- YSc2AlC (P4/mmm): MACE-MPA-0 (machine-learned potential) bulk modulus 91 GPa
- FeCoPtNi (P2/m, no. 10): EAM (force field) bulk modulus 187 GPa
- CaSbO3 (C2/m), on the lattice of BaSbO3: GGA-PBEsol bulk modulus 79 GPa
- Mn5Fe (Amm2, no. 38): MACE-MPA-0 (machine-learned potential) bulk modulus 232 GPa
- Zr4GeCdC2 (P-6m2, no. 187): PET-MAD-S 1.6 (machine-learned potential) bulk modulus 118 GPa
- Sr2AuO2I (R-3m, no. 166): r²SCAN bulk modulus 49 GPa
- Pt3PdNi4 (Pmm2, no. 25): EAM (force field) bulk modulus 207 GPa
- FeNi7B4 (Cmm2, no. 35): r²SCAN bulk modulus 266 GPa
- hexagonal niobium disilicide: r²SCAN bulk modulus 184 GPa; vs expt.: bulk modulus = 191.5 GPa (single crystal, resonant ultrasound spectroscopy)
- AlSe (aluminum monoselenide) (P6_3mc, no. 186): r2SCAN+D3(BJ) bulk modulus 31 GPa
- InBiSb2S3Te3 (Cm), Cm order with 100% unlike pairs: SevenNet-0+D3(BJ) (machine-learned potential) bulk modulus 32 GPa
- NiWAs2 (P6_3/mmc, no. 194): GGA-PBEsol bulk modulus 182 GPa
- Sc4TaTiCo6 (I4/mmm, no. 139): SevenNet-0 (machine-learned potential) bulk modulus 138 GPa
- TlPtPO6 (P312, no. 149): MACE-MPA-0 (machine-learned potential) bulk modulus 111 GPa
- Tl2MnSiTe4 (I-42m, no. 121): r²SCAN bulk modulus 24 GPa
- FeSbP (Pmn21), on the lattice of RuSbP: SevenNet-l3i5 (machine-learned potential) bulk modulus 50 GPa